PBEsol gives PrCuAl3 (I4mm) a length of lattice vector a of 4.223 angstrom, a length of lattice vector c of 10.41 angstrom, a mass density of 5.106 g/cm3, an average nearest-neighbor distance of 2.537 angstrom, a shortest Pr–X distance (X in the first shell) of 3.131 angstrom and a largest Pr–ligand distance in the first coordination shell of 3.354 angstrom.
PBE gives ordered Sn0.375Si0.125Ge0.5 (P3m1) (+0.5% biaxial strain parallel to (0001)) a length of lattice vector a of 4.298 angstrom, a length of lattice vector c of 14.05 angstrom, a mass density of 4.984 g/cm3, an average nearest-neighbor distance of 2.592 angstrom, a shortest Sn–X distance (X in the first shell) of 2.618 angstrom and a largest Sn–ligand distance in the first coordination shell of 2.713 angstrom.
PBEsol predicts that ordered In0.2Ga0.4Al0.4P (R3m) has a length of lattice vector a of 3.913 angstrom, a length of lattice vector c of 48.08 angstrom, a mass density of 3.618 g/cm3, an average nearest-neighbor distance of 2.374 angstrom, a shortest P–X distance (X in the first shell) of 2.351 angstrom and a largest P–ligand distance in the first coordination shell of 2.534 angstrom.
r²SCAN+D3(BJ) gives CuSr2O2Br2 (I4/mmm) a length of lattice vector a of 3.973 angstrom, a length of lattice vector c of 17.26 angstrom, a mass density of 5.249 g/cm3, an average nearest-neighbor distance of 2.472 angstrom, a shortest Br–X distance (X in the first shell) of 3.072 angstrom and a largest Br–ligand distance in the first coordination shell of 3.137 angstrom. Measurements on it find a = 3.991, c = 17.136 Å (diffraction).
PBE+D3(BJ) predicts that SnZrS4 (P2/m) (uniaxially strained by -1% along [001]) has a length of lattice vector a of 5.753 angstrom, a b-axis length of 3.648 angstrom, a length of lattice vector c of 6.347 angstrom, a mass density of 4.218 g/cm3, an average nearest-neighbor distance of 2.558 angstrom and a shortest S–X distance (X in the first shell) of 2.555 angstrom.
PBEsol predicts that Sb4N3F3 (C2/m) (remark: doubtful) has a length of lattice vector a of 12.58 angstrom.
r²SCAN+rVV10 gives Sn5Ge3O8 (Imm2) (+2.25% biaxial strain in the (001) plane) a length of lattice vector a of 5.339 angstrom, a b-axis length of 5.357 angstrom, a length of lattice vector c of 18.31 angstrom, a mass density of 5.957 g/cm3, an average nearest-neighbor distance of 2.130 angstrom and a shortest Ge–X distance (X in the first shell) of 2.082 angstrom.
PBEsol predicts that NbLi4O4 (I4/m) has a length of lattice vector a of 7.634 angstrom, a length of lattice vector c of 3.257 angstrom, a mass density of 3.231 g/cm3 and an average nearest-neighbor distance of 1.924 angstrom.
PBEsol gives Sc3AlN4 (I4/mmm) (+0.5% biaxial strain in the (001) plane) a length of lattice vector a of 4.432 angstrom, a length of lattice vector c of 8.680 angstrom, a mass density of 4.243 g/cm3, an average nearest-neighbor distance of 2.143 angstrom, a shortest N–X distance (X in the first shell) of 2.082 angstrom and a largest N–ligand distance in the first coordination shell of 2.258 angstrom.
PBEsol gives cubic ZrBaO3 (P = 4 GPa) a length of lattice vector a of 4.148 angstrom, a mass density of 6.433 g/cm3, an average nearest-neighbor distance of 2.246 angstrom and a mean bond length between the Zr site and its 6 nearest neighbours of 2.074 angstrom. As measured, ZrBaO3 (cubic perovskite, Pm-3m) at ambient pressure has a = 4.193 Å. As measured, ZrBaO3 (cubic, Pm-3m) at ambient pressure has a density of 6.26 g/cm³ (theoretical (X-ray) density).
PBE predicts that SnGaCuAg5 (Pmm2) has a length of lattice vector a of 4.678 angstrom, a b-axis length of 5.956 angstrom, a length of lattice vector c of 5.087 angstrom, a mass density of 9.270 g/cm3, an average nearest-neighbor distance of 2.841 angstrom and a shortest Ag–X distance (X in the first shell) of 2.808 angstrom.
PBE+D3(BJ) gives WNbSe4 (P-6m2) a length of lattice vector a of 3.345 angstrom, a length of lattice vector c of 12.64 angstrom, a mass density of 8.034 g/cm3, an average nearest-neighbor distance of 2.562 angstrom, a shortest Se–X distance (X in the first shell) of 2.546 angstrom and a largest Se–ligand distance in the first coordination shell of 2.577 angstrom.
PBE+U gives RhCoF5 (C2/c) a length of lattice vector a of 8.450 angstrom, a b-axis length of 6.432 angstrom, a length of lattice vector c of 7.455 angstrom and a conventional unit cell angle β of 114.2 degrees.
PBEsol predicts that CuCd2O3 (Immm) (-0.5% biaxial strain parallel to (100)) has a length of lattice vector a of 3.174 angstrom, a b-axis length of 3.742 angstrom, a length of lattice vector c of 12.07 angstrom, a mass density of 7.792 g/cm3, an average nearest-neighbor distance of 2.023 angstrom and a shortest Cu–X distance (X in the first shell) of 1.871 angstrom.
PBE gives VTiO3 (R-3) (-2% biaxial strain parallel to (0001)) (remark: not the ground state) a length of lattice vector a of 4.937 angstrom, a length of lattice vector c of 14.36 angstrom, a mass density of 4.826 g/cm3, an average nearest-neighbor distance of 1.977 angstrom, a shortest Ti–X distance (X in the first shell) of 1.967 angstrom and a largest Ti–ligand distance in the first coordination shell of 2.073 angstrom.
PBEsol gives Mg2InGa3O8 (R-3m) (-0.8% biaxial strain in the (0001) plane) a length of lattice vector a of 5.928 angstrom, a length of lattice vector c of 15.07 angstrom, a mass density of 5.436 g/cm3, an average nearest-neighbor distance of 1.996 angstrom, a shortest Ga–X distance (X in the first shell) of 1.996 angstrom and a largest Ga–ligand distance in the first coordination shell of 2.041 angstrom.
PBEsol predicts that InAlO3 (R3) (-1% biaxial strain in the (0001) plane) has a length of lattice vector a of 5.041 angstrom, a length of lattice vector c of 15.08 angstrom, a mass density of 5.697 g/cm3, an average nearest-neighbor distance of 1.940 angstrom, a shortest Al–X distance (X in the first shell) of 1.872 angstrom and a largest Al–ligand distance in the first coordination shell of 1.993 angstrom.
PBE predicts that CrCa2O4 (I4/mmm) (+1.5% biaxial strain parallel to (001)) has a length of lattice vector a of 3.771 angstrom, a length of lattice vector c of 11.95 angstrom, a mass density of 3.834 g/cm3, an average nearest-neighbor distance of 2.015 angstrom, a shortest Ca–X distance (X in the first shell) of 2.262 angstrom and a largest Ca–ligand distance in the first coordination shell of 2.262 angstrom.
PBEsol gives Ti6ZrN7 (C2/m) a length of lattice vector a of 9.989 angstrom, a b-axis length of 3.017 angstrom, a length of lattice vector c of 9.051 angstrom, a mass density of 5.832 g/cm3, an average nearest-neighbor distance of 2.088 angstrom and a conventional unit cell angle β of 95.78 degrees.
PBE predicts that Sc2S3 (C2/m) (uniaxially strained by -0.5% along [010]) has a length of lattice vector a of 6.414 angstrom, a b-axis length of 11.03 angstrom, a length of lattice vector c of 6.394 angstrom, a mass density of 2.898 g/cm3, an average nearest-neighbor distance of 2.561 angstrom and a shortest S–X distance (X in the first shell) of 2.554 angstrom. In experiments on unstrained Sc2S3 (orthorhombic, Fddd), the density is 2.91 g/cm³ (298 K).
r2SCAN gives ordered Cd0.5Hg0.5Se (P4/mmm) (P4/mmm symmetry prior to optimization) a length of lattice vector a of 4.049 angstrom, a length of lattice vector c of 5.716 angstrom, a mass density of 8.345 g/cm3, an average nearest-neighbor distance of 2.858 angstrom and a closest interatomic contact involving mercury of 2.858 angstrom.
PBEsol predicts that Zn2Cd3MgTe6 (P3m1) has a length of lattice vector a of 4.471 angstrom, a length of lattice vector c of 22.16 angstrom, a mass density of 5.443 g/cm3, an average nearest-neighbor distance of 2.725 angstrom, a shortest Cd–X distance (X in the first shell) of 2.782 angstrom and a largest Cd–ligand distance in the first coordination shell of 2.801 angstrom.
PBE+D3(BJ) predicts that Janus SnSSe (P3m1) (+3.6% uniaxial strain along [11-20]) has a length of lattice vector a of 3.766 angstrom, a length of lattice vector c of 5.817 angstrom, a mass density of 5.226 g/cm3, an average nearest-neighbor distance of 2.621 angstrom, a shortest Se–X distance (X in the first shell) of 2.684 angstrom and a largest Se–ligand distance in the first coordination shell of 2.728 angstrom.
PBE+D3(BJ) predicts that AuBr (P42/ncm) (-2.4% biaxial strain in the (001) plane) has a length of lattice vector a of 4.104 angstrom, a length of lattice vector c of 12.72 angstrom, a mass density of 8.584 g/cm3, an average nearest-neighbor distance of 2.499 angstrom, a shortest Br–X distance (X in the first shell) of 2.499 angstrom and a largest Br–ligand distance in the first coordination shell of 2.499 angstrom. As measured, unstrained AuBr (P42/ncm) has a = 4.296, c = 12.146 Å (diffraction). As measured, unstrained AuBr (phase not stated) has a density of 7.9 g/cm³.